First-principles data

* ordered In₀.₇₅Al₀.₂₅P₀.₅As₀.₅ (space group Cm, no. 8), (010) slab, 6.2 Å slab: PBEsol average nearest-neighbour interatomic distance 2.478 Å, film thickness (nucleus to nucleus) 4.837 Å, minimum distance between any two atoms 2.334 Å
* MgCd₅S₃Se₃ (space group Pm, no. 6), neutral vacancy on the sulfur sublattice (site 3 of 3), supercell size: 24 atoms: PBEsol average outward relaxation of the first-neighbor shell around the defect -0.230 Å, largest host-atom relaxation distance 0.684 Å
* Co₃NiSi₈ (space group Pmmm, no. 47), germanium substitutional on silicon (next to 4 Co), on 1 of 16 sublattice sites: PET-OMat-S (machine-learned potential) substitutional energy 0.65 eV
* TiMoSi2 (space group P21/m), (010) surface, 6.0 Å film: PBE (remark: doubtful: it includes the strain energy of another functional's geometry) surface formation energy 2.05 J m-2
* PbZnSSe (space group P63mc): LDA (remark: doubtful: it includes the strain energy of another functional's geometry) heat of formation -0.52 eV/atom
* L10 CoPt, (110) slab, 11.3 Å slab: PBE magnetization M 1.14 μ_B/atom
* beta-Ga₂O₃ (space group C2/m, no. 12), mercury substitutional on gallium (4-fold site), Hg doping level: 12.5%: PBE+D3(BJ) computed widest band gap in the vicinity of the Fermi level 1.253 eV, computed energy separation between the highest filled and lowest empty states 0.000 eV [experimental value: undoped Ga2O3 (C2/m): band gap 4.8 eV (approximate)]
* GeSb2S4 (space group R3m), neutral Ge-on-Sb antisite (site 2 of 2), 28-atom cell: LDA computed widest band gap in the vicinity of the Fermi level 0.273 eV, computed energy separation between the highest filled and lowest empty states 0.000 eV
* KFe₂As₂ (space group I4/mmm, no. 139), (101) slab, 3.6 Å slab: SevenNet-l3i5 (machine-learned potential) surface formation energy 1.05 J m-2
* NiPt (space group C2/m, no. 12), (100) slab, 13.1 Å slab: PBE D(E) averaged from about 0.2 eV below to about 0.2 eV above E_F 1.597 states/eV per atom, spin polarization near the Fermi level -65.13 %, highest spin moment of any atom 0.850 μB
* Nb2Mn (space group P-3m1), (0001) surface, 11.4 Å film: PBEsol (remark: doubtful) D(E) averaged from about 0.2 eV below to about 0.2 eV above E_F 1.018 states/eV per atom
* TiGeSi (space group F222, no. 22), (110) slab, 8.5 Å slab: PBE D(E) averaged from about 0.2 eV below to about 0.2 eV above E_F 0.571 states/eV per atom
* Bi₂O₂Te (space group Fmmm, no. 69): PBE+D3 D(E) averaged from about 0.4 eV below to about 0.4 eV above E_F 0.067 states/eV per atom, highest zone-center phonon frequency of the computed cell 439.0 cm^-1
* ordered Ga₀.₆Al₀.₄P₀.₄As₀.₆ (space group R3m, no. 160), (112̄0) slab, 8.0 Å slab: PBE ionisation energy 5.23 eV
* fcc Sn, (110) slab, 6.8 Å slab: BLYP D(E) averaged from about 0.2 eV below to about 0.2 eV above E_F 0.438 states/eV per atom
* L11 PtAg (space group R3̄m, no. 166), (101̄0) slab, 5.7 Å slab: PBE D(E) averaged from about 0.2 eV below to about 0.2 eV above E_F 0.675 states/eV per atom
* CoAgAl₂ (space group P4/mmm, no. 123), (110) slab, 4.0 Å slab: LDA (remark: doubtful: it includes the strain energy of another functional's geometry) surface formation energy 1.95 J m-2
* AgCu₇O₄ (space group P2/m, no. 10), phosphorus substitutional on oxygen (4-fold site), on 1 of 8 sublattice sites: PBE (remark: doubtful: it includes the strain energy of another functional's geometry) substitutional energy 1.83 eV
* TaNbO₅ (space group Pmn2₁, no. 31), (100) slab, 9.6 Å slab: revTPSS electron affinity (EA) 3.97 eV
* β-Ge₃N₄: PET-MAD-S 1.6+D3(BJ) (machine-learned potential) volume 12.2 Å^3/atom
* ordered Mg₀.₅Zn₁.₅SnS₁.₅Se₁.₅ (space group P31m, no. 157): PBE+D3(BJ) heat of formation -0.64 eV/atom
* ThIr3B2 (space group P6/mmm): r2SCAN volume 13.9 Å^3/atom [experimental value: volume 13.84 Å³/atom (diffraction)]
* CoNiSi₂ (space group Pmn2₁, no. 31), (100) slab, 7.8 Å slab: PBEsol average nearest-neighbour interatomic distance 2.217 Å, film thickness (nucleus to nucleus) 6.085 Å, minimum distance between any two atoms 2.172 Å
* PtAl (space group P4/mmm), (110) surface, 18.1 Å film: PBEsol vacuum work function 4.86 eV